Q: What does r²SCAN give for TiRu3B2 (space group Amm2) (no spin)?
A: The density is 9.15 g cm⁻³, the energy of cohesion is 6.45 eV atom⁻¹ and the density of states at the Fermi level is 0.591 per eV per atom.

Q: What does r2SCAN+rVV10 give for Ag2CuPO4 (space group P21, #4)?
A: The formation energy from the elements is -1.33 eV atom⁻¹.

Task: estimate the r²SCAN result for KNa13LaTcSi4O20 (space group I-4).
Answer: ΔE vs. competing phases 37 meV atom⁻¹

Task: estimate the r²SCAN result for the (201) surface of VGe (space group P213, #198).
Answer: work function 4.44 eV

Task: estimate the r²SCAN result for In2MoO6 (space group P63/mcm, #193).
Answer: density 6.54 g cm⁻³, ΔE vs. competing phases 286 meV atom⁻¹ and energy of cohesion 4.74 eV atom⁻¹

Task: estimate the r2SCAN+rVV10 result for Ca8FeBi3ON2 (space group P4/mmm) (remark: the magnetic order is undecided).
Answer: net spin moment 0.00 Bohr magnetons per atom

Task: estimate the r²SCAN result for Ta4C3 (space group Cmmm, #65) (without spin polarization).
Answer: density 14.62 g cm⁻³, energy of cohesion 8.47 eV atom⁻¹ and density of states at the Fermi level 0.341 per eV per atom

Q: What does r2SCAN+U give for Cu2ZrGeO6 (space group C2/m, #12)?
A: The computed band gap is 2.44 eV.

Task: estimate the r2SCAN+U result for ZnNiRuO4 (space group P4122).
Answer: shear modulus of elasticity 61 GPa and tensile modulus 166 GPa

Q: What does r2SCAN+rVV10 give for Ti3Te7 (space group C2/m, #12)?
A: The formation energy from the elements is -0.72 eV atom⁻¹.

Task: estimate the r2SCAN+rVV10 result for SrSnTa2O8 (space group C2/c, #15) (without spin polarization).
Answer: volume per atom 12.6 Å³ per atom

Task: estimate the r²SCAN result for SrAg2SnO4 (space group C2/c, #15).
Answer: formation energy from the elements -1.55 eV atom⁻¹

Q: What does r²SCAN give for BaPdAs2 (space group Cmmm, #65)?
A: The net spin moment is 0.00 Bohr magnetons per atom.

Q: What does r²SCAN give for L12 ScAl3?
A: The shear modulus of elasticity is 80 GPa and the tensile modulus is 186 GPa.
In the lab, it shows a shear modulus of 68 GPa (L1_2, 298 K) and a Young's modulus of 166 GPa (295 K).

Q: What does PBEsol+DMFT at 600 K with a fixed double counting, paramagnetic give for V14Mn11C10 (space group I4/m, #87) (double counting: fixed, bands: pbesol, kelvin: 600)?
A: The E_g (DMFT, paramagnetic) is 0.0 eV, the largest PM-state long-lived site magnetic moment along one axis calculated with DMFT is 2.60 μB and the maximum root-mean-square z component of the instantaneous local moment in DMFT is 3.07 μB.

Q: What does r2SCAN+rVV10 give for Cs2CeF6 (space group C2/c)?
A: The net spin moment is 0.00 Bohr magnetons per atom.

Q: What does r2SCAN+rVV10 give for MgRu2O8 (space group P1, #1)?
A: The net spin moment is 0.18 Bohr magnetons per atom.

Task: estimate the r2SCAN+U result for AgCuRhTiO4 (space group Pm).
Answer: volume per atom 12.6 Å³ per atom

Q: What does r²SCAN give for LiPb5MnTa6S13 (space group R3m, #160)?
A: The formation energy from the elements is -1.07 eV atom⁻¹.

Q: What does HSE give for ScOsO4 (space group I41md, #109)?
A: The computed minimum direct band gap is 1.68 eV, the density is 7.29 g cm⁻³ and the ΔE vs. competing phases is -36 meV atom⁻¹.

Task: estimate the r²SCAN result for TiWSn2 (space group P-1).
Answer: net spin moment 0.00 Bohr magnetons per atom

Q: What does r²SCAN give for Zr5C3 (space group P21/m, #11)?
A: The volume per atom is 16.3 Å³ per atom.

Q: What does r2SCAN+U give for Mg3V2O5 (space group C2/m, #12)?
A: The density is 4.40 g cm⁻³ and the ΔE vs. competing phases is 3 meV atom⁻¹.

Q: What does r2SCAN+U give for Ni2MnGeO6 (space group R3, #146)?
A: The largest site-resolved magnetic moment is 2.56 μB, the saturation magnetisation μ_0M_s is 0.12 T and the magnetic energy difference ΔE = E_other − E_FM (lowest-energy other order) is -42 meV per magnetic atom.

Task: estimate the the RPA on formation and cohesion (on r2SCAN's orbitals) result for LiAl5S8 (space group F-43m).
Answer: random-phase-approximation (RPA) formation energy -1.41 eV atom⁻¹ and RPA cohesive energy 4.23 eV atom⁻¹

Task: estimate the r²SCAN result for Ni3Cu (space group P63/mmc, #194).
Answer: shear modulus of elasticity 82 GPa and tensile modulus 217 GPa

Q: What does r²SCAN give for Ti6Ge (space group C2/m, #12)?
A: The largest site-resolved magnetic moment is 0.62 μB, the saturation magnetisation μ_0M_s is 0.00 T and the absolute DOS spin polarization at E_F is 0.00 %.

Q: What does r²SCAN give for the (31-2) surface of W2Al4Si (space group C2/m, #12)?
A: The surface energy γ is 1.99 J/m^2.

Task: estimate the GGA-PBEsol result for Mn4Fe3S7 (space group Pmmn).
Answer: shear modulus of elasticity 16 GPa and tensile modulus 39 GPa

Task: estimate the r²SCAN result for MgBeSiC2 (space group P3m1, #156).
Answer: volume per atom 9.5 Å³ per atom

Q: What does r2SCAN+rVV10 give for LaSbTe3 (space group P2/m, #10)?
A: The volume per atom is 32.0 Å³ per atom.

Q: What does r2SCAN+rVV10 give for RuTa2O7 (space group C2/c, #15)?
A: The computed band gap is 0.46 eV.